A (010) slab of stannous sulfide (SnS) (space group Pnma) (10.0 Å thick layer) was studied in PBE0@PBE, where its theoretical E_gap equals 1.81 eV. In the lab, bulk SnS (herzenbergite, Pnma) shows a band gap of 1.1 eV (indirect).
Within PET-MAD-S 1.6 (machine-learned potential), Al2GaIn5Sb8 (space group Imm2) is found to have an arithmetic mean of the Voigt and Reuss shear moduli of 22.03 GPa, a VRH-averaged elastic modulus E of 56.79 GPa, a highest Γ-point phonon frequency of the simulation cell of 298.9 cm⁻¹, an energy of mixing ΔE_mix (reference states: Ga3AlSb4 and In3AlSb4, both in space group Amm2) of 5.092 meV/atom, a Poisson's ratio (Hill) of 0.289 and an empirically estimated Vickers hardness of 3.327 GPa.
Rb_Cs in elpasolite caesium lithium yttrium chloride (space group Fm-3m) (1/8 substitution) was studied in r2SCAN, where its unit-cell parameter a equals 10.47 Å, its average distance from the impurity site to the 12 nearest atoms equals 3.676 Å and its ΔV_atom/V_atom equals -0.507 %.
F_i[0] in SnSi4Ge5 (space group I-4m2) (30-atom supercell, elemental reference states) was studied in r2SCAN, where its defect formation enthalpy ΔHf equals -1.76 eV.
AlGa2In2P5 (space group Cm) was studied in PBE+D3, where its theoretical E_gap equals 1.31 eV.
Within r2SCAN, AlInSc2N4 (space group Cm) is found to have a formation enthalpy of -1.35 eV/atom.
Sn_In in GaInO3 (space group R3c) (1/8 substitution) was studied in PBEsol, where its unit-cell parameter a equals 5.283 Å, its length of lattice vector c equals 13.88 Å, its average distance from the impurity site to the 6 nearest atoms equals 2.119 Å and its ΔV_atom/V_atom equals 1.078 %.
Within PBE+D3(BJ), Sn3SSe5 (space group Cm) is found to have a mh* (harmonic average over directions) of 0.611 m0.
Within PBEsol, Si substituting for P in a sheet of MgP2SnS6 (1 in 6) is found to have a substitution energy E_sub of -0.65 eV.
Within rev-vdW-DF2, C54-titanium disilicide is found to have a D(E) averaged from about 0.4 eV below to about 0.4 eV above EF of 0.361 states/eV per atom.
A (100) slab of VMnO4 (space group Pmn2_1) (5.7 Å thick layer) was studied in PBE, where its magnetic moment equals 0.67 μB per atom.
A nanosheet of 1T-SnSSe (5 layers thick) was studied in LDA, where its theoretical E_gap equals 0.20 eV. Experiment gives SnSSe (alloy, P-3m1) a band gap of 1.59 eV (nanostructure, diffuse reflectance).
Within PBEsol, a vanadium atom occupying a Ge lattice site in lithium orthogermanate (Li4GeO4) (space group Cmcm) (1/4 substitution) is found to have a theoretical widest band gap in the vicinity of the Fermi level of 3.478 eV and a theoretical occupied-unoccupied gap of 0.315 eV.
Within SevenNet-0 (machine-learned potential), a (11-20) slab of TiWC2 (space group P-6m2) (5.4 Å thick layer) is found to have a γ_surf of 1.99 J/m^2.
The (11-20) surface of w-BN (space group P63mc) (6.4 Å film) was studied in PET-OMat-S (machine-learned potential), where its γ_surf equals 2.30 J/m^2.
Within PBEsol, Fe2SeTe (space group Pmmn) is found to have a volume per atom of 16.0 Å³/atom.